Formula; Symmetry; Case; Theory; Atomic volume [Å3/atom]; observed
CdZn2O3; Cm, monoclinic; -; DFT-PBE; 13.7; -
α-Mg3Sb2; -; -3% isotropic strain within the (10-10) plane; SevenNet-0+D3(BJ) (machine-learned potential); 24.6; unstrained Mg3Sb2 (P-3m1): volume = 26.18 Å³/atom (diffraction)
Y3MnO6; Cmc21; -; PBE+U; 13.4; -
W3ZrS8; P-6m2, hexagonal; -; PBE+D3(BJ); 18.3; -
HfSiCSn; R3m, rhombohedral; -; rev-vdW-DF2; 17.7; -
HgZn3S4; P3m1; -1% biaxial strain in the (10-10) plane; Stillinger-Weber (force field); 20.9; -
Ca3Ru2O7; I4/mmm, tetragonal; -; MACE-MPA-0 (machine-learned potential); 12.6; -
Cu2GaAlO4; P-3m1, trigonal; under uniaxial strain of +0.5% in the [11-20] direction; DFT-PBEsol; 10.5; -
altaite (PbTe); -; at a pressure of 0.5 GPa; DFT-PBEsol; 33.1; PbTe (Fm-3m) at ambient pressure: volume = 33.60 Å³/atom (diffraction)
ordered In0.2Ga0.8As; I-4, tetragonal; -; PET-OMat-S+D3(BJ) (machine-learned potential); 24.0; -
chalcopyrite LiGaTe2; I-42d, tetragonal; -; DFT (LDA); 28.7; -
HfGeSiN4; Cm, monoclinic; -1.2% isotropic strain within the (001) plane; PET-OMAD-S+D3(BJ) (machine-learned potential); 10.3; -
SnGe2O6; C222, orthorhombic; -; rigid-ion Morse (force field); 19.2; -
chalcopyrite CuInSe2; I-42d; -; PET-OMat-S (machine-learned potential); 25.4; volume = 24.30 Å³/atom (293 K, diffraction)
Fe2PtPd; I4/mmm, tetragonal; -; SevenNet-0 (machine-learned potential); 13.8; -
CaNiSi2O6 clinopyroxene; -; under uniaxial strain of -2% in the [001] direction; rigid-ion Morse (force field); 11.0; unstrained CaNiSi2O6 (C2/c): volume = 10.88 Å³/atom (diffraction)
4H-Ag; P6_3/mmc, hexagonal; -; DFT-PBEsol; 16.7; volume = 18.04 Å³/atom (diffraction)
PdPtSe4O10; P-1; -; rVV10; 14.8; -
SrLuCuS3; Cmcm, orthorhombic; +1.5% isotropic strain within the (001) plane; DFT-r2SCAN; 21.6; unstrained SrLuCuS3 (Cmcm): volume = 21.15 Å³/atom (298 K, diffraction)
In2ScAlN4; Cm; +2% uniaxial strain along [100]; WC; 14.1; -
Ba3CaTa2O9; P63/mmc; -; DFT-r2SCAN; 15.6; -
C15 CaAl2; Fd-3m, cubic; -; DFT-PBE; 21.4; volume = 21.49 Å³/atom (diffraction)
ordered In0.75Ga0.25P; Cm, monoclinic; -; MACE-MPA-0 (machine-learned potential); 25.2; -
LiAgP2S6; C2, monoclinic; -; DFT-PBEsol; 20.2; -
LiZnSb; P4/nmm; +0.5% biaxial strain in the (100) plane; DFT-r2SCAN; 21.0; -
AgCoO2; P63/mmc; -; PET-OMat-S (machine-learned potential); 11.2; -
ordered HfS1.5Se0.5; P3m1, trigonal; -; PBE+D3(BJ); 22.0; -
SnSiGe2; Cm; -; GFN1-xTB (tight binding); 25.2; -
diamond cubic Si; Fd-3m, cubic; -; PET-MAD-S 1.6 (machine-learned potential); 20.2; volume = 20.02 Å³/atom (300 K, diffraction)
fcc Cd; -; -; PW91; 22.6; Cd (P63/mmc): volume = 21.59 Å³/atom (diffraction)
PtNiGeSi; Pmn2_1, orthorhombic; -; DFT (LDA); 13.9; -
BaCaMgTeO6; F-43m, cubic; -; SevenNet-0 (machine-learned potential); 13.2; -